Computed values

DFT (PBEsol) predicts that Ir4ZnAlB4 (C2/m) has a cell volume per atom of 11.1 Å^3/atom.
DFT (PBE) gives LiSbTi2S6 (R3) (uniaxially strained by +0.75% along [0001]) (remark: doubtful) a directional harmonic mean hole mass ⟨1/m_h*⟩⁻¹ of 1.454 m0.
DFT (PBE) gives AlB2-type CrB2 (P6/mmm) a DOS within ~0.2 eV of E_F of 0.773 states/eV per atom, an average electron speed at the Fermi level of 2.827 10⁵ m/s, a degree of spin polarisation around E_F of 53.77 % and a max. atomic spin moment m_s of 1.408 μ_B. Measurements on CrB2 (P6/mmm) find an ordered moment of 0.5 μB (hexagonal C32 (AlB2-type), single crystal, for Cr, neutron scattering).
DFT (PBEsol) predicts that K2TeOF4 (Cmcm) (under 1.5 GPa) (remark: doubtful) has a directional harmonic mean hole mass ⟨1/m_h*⟩⁻¹ of 6.632 m0.